Computed values

Calculations on ordered Rb<sub>0.25</sub>K<sub>0.75</sub>NaS (I4mm, #107) with GGA-PBEsol (remark: without LO-TO splitting) yield a highest optical phonon frequency at Γ of 240 cm-1.
With r²SCAN, we obtain for NiCu (Pmma, #51) (at the lattice parameters of PtCu) an average nearest-neighbour interatomic distance of 2.587 Å and a mean Ni-site bond distance (CN = 12) of 2.669 Å.
Calculations on Si<sub>2</sub>S<sub>3</sub>O (C2, #5) with r²SCAN yield a mean clamped-ion dielectric constant of 4.099 and an isotropically averaged refractive index n(λ → ∞) of 2.025.
With HSE, we obtain for VRuIr2O8 (Immm) (remark: doubtful: the cells may be in different spin or electronic states, so their differences needn't come from the stated change) a net magnetic moment μ of 0.08 μ_B/atom.
With HSE, we obtain for HgAs2 (P-3m1) a calculated VBM–CBM gap of 0.00 eV.
Calculations on LiKSO4 (I-4) (on the lattice of LiAgSO4) with HSE yield a calculated minimum vertical band gap of 7.673 eV.
Calculations on WHf<sub>3</sub>Te<sub>8</sub> (P-6m2, #187) with rVV10 yield an atomic volume of 30.2 Å3/atom.
Calculations on Y<sub>2</sub>AlC (R-3m, #166) with optB86b-vdW yield a calculated VBM–CBM gap of 0.00 eV.
Calculations on SnTe (R-3m, #166) (biaxially strained by +1.5% in the (0001) plane) with optPBE-vdW yield an atomic volume of 36.3 Å3/atom. Measurements on unstrained SnTe (Fm-3m) find a volume of 31.45 Å³/atom (diffraction).
With r²SCAN, we obtain for bcc W an e-ph coupling constant of 0.254 and a conduction-electron mean free path at 300 K of 19.50 nm. Measurements on W (Im-3m) find an electron–phonon coupling constant of 0.28 (bulk value).
With GGA-PBEsol, we obtain for LiBaSH (P4/nmm, #129) a wavenumber of the lowest-lying optical phonon at the Brillouin zone centre (negative if imaginary) of 51.18 cm-1, a mean clamped-ion dielectric constant of 4.993, an isotropically averaged refractive index n(λ → ∞) of 2.235 and a Δn (n<sub>e</sub> − n<sub>o</sub>) of -0.037.
Calculations on Zr2S3Se (P3m1) with GFN1-xTB (tight binding) (remark: doubtful: it relaxed to a cell whose proportions differ from the given one's by over 8%; without LO-TO splitting) yield a highest optical phonon frequency at Γ of 331 cm-1.